First-principles data

TASK predicts that TiAg2MgSe4 (#82) (shear strain of +1.5% between the [110] and [001] directions) has a calculated E_gap of 1.58 eV.
r²SCANh gives zinc blende SiGe (shear strain of +1.2% between the [001] and [110] directions) a calculated E_gap of 1.15 eV. Measurements on Si0.5Ge0.5 (alloy, amorphous) find an optical gap of 1.45 eV (film, hydrogenated a-Si,Ge:H, about 50 at.% Ge, glow discharge, Tauc plot).
HSE06 hybrid DFT predicts that BiScS3 (#11) has a calculated E_gap of 1.91 eV.
HSE06 hybrid DFT gives WCrMo8 (#2) a calculated E_gap of 0.00 eV.
HSE06 hybrid DFT predicts that CuScSe2 (#164) has a calculated E_gap of 1.12 eV.
HSE06 hybrid DFT gives Cs3Au3P2 (R-3m) a calculated E_gap of 1.77 eV.
PBE0 predicts that PtHfSi (#216) (+1% [001] uniaxial strain) has a calculated E_gap of 2.48 eV.
HSE06 hybrid DFT gives Si3GeSn2 (#156) (biaxial ε_∥ = -2.25%, (0001) plane) a calculated E_gap of 0.67 eV.
HSE03+SOC gives Hf2GeN (#194) a calculated E_gap of 0.00 eV.
r²SCAN+SOC predicts that AgHgPSe4 (Pc) has a calculated E_gap of 1.26 eV.
DD-r²SCANH+SOC predicts that Al3YN4 (#121) (using the YGa3N4 cell parameters) has a calculated E_gap of 4.24 eV.
B1WC predicts that Zn2SnMgO4 (#25) has a calculated E_gap of 2.20 eV.
DFT (PBEsol) predicts that Co2CdP2 (#139) (under biaxial strain of +1.5% in the (100) plane, other dimensions fixed) has a calculated E_gap of 0.00 eV.
r²SCANh predicts that GaNaGeSeS3 (#1) has a calculated E_gap of 3.65 eV.
LAK predicts that YCsO2 (#194) has a calculated E_gap of 3.39 eV.
DFT-LDA gives PdCo4Pt (#10) (using the MnCo4Pd cell parameters) a calculated E_gap of 0.00 eV.
HISS gives Sn2Mg2SSe3 (#25) a calculated E_gap of 1.20 eV.
HSE06 hybrid DFT predicts that germanane (GeH) (#164) (using the SiH cell parameters) has a calculated E_gap of 2.36 eV.
HSE06 hybrid DFT gives Al6Fe3Ti2Hf (#44) a calculated E_gap of 0.97 eV.
LDA (VWN)+SOC gives RhIr (P-3m1) a calculated E_gap of 0.00 eV.
HISS gives GaB2N2P (#156) a calculated E_gap of 0.00 eV.
DFT (PBEsol) predicts that Al4GaN5 (#160) (at 4 gigapascals) has a calculated E_gap of 2.80 eV.
HISS+SOC predicts that K2Li4LaAcAs4 (C2/m) (+1% biaxial strain in the (001) plane, other dimensions held) has a calculated E_gap of 1.61 eV.
MS-PBEl predicts that SnGe3O8 (#71) has a calculated E_gap of 1.48 eV.
GW (G0W0@PBE) predicts that Ga3P2As (#156) (using the Al3P2As cell parameters) has a calculated E_gap of 1.69 eV.
HSE06 hybrid DFT gives La2O3 (#148) a calculated E_gap of 4.98 eV. In experiments on La2O3 (P-3m1), the band gap is 5.4 eV.
HSE06 hybrid DFT gives CuRhMo2 (#123) a calculated E_gap of 0.00 eV.
HSE06 hybrid DFT gives Nb2TiC2 (#166) a calculated E_gap of 0.00 eV.
HSE06 hybrid DFT gives W3MoSi8 (P4/mmm) a calculated E_gap of 0.00 eV.
AM05+U gives Cu4MnMgSi2S8 (#6) a calculated E_gap of 2.26 eV.
AM05 gives Cd2GeO4 (#12) (using the Cd2HfO4 cell parameters) a calculated E_gap of 0.27 eV. In experiments on unstrained Cd2GeO4 (Pnma), the band gap is 3.15 eV (powder, photoelectrolysis spectra).
DFT (PBEsol) predicts that ScSbF6 (C2/m) (on the lattice of InSbF6) has a calculated E_gap of 4.23 eV.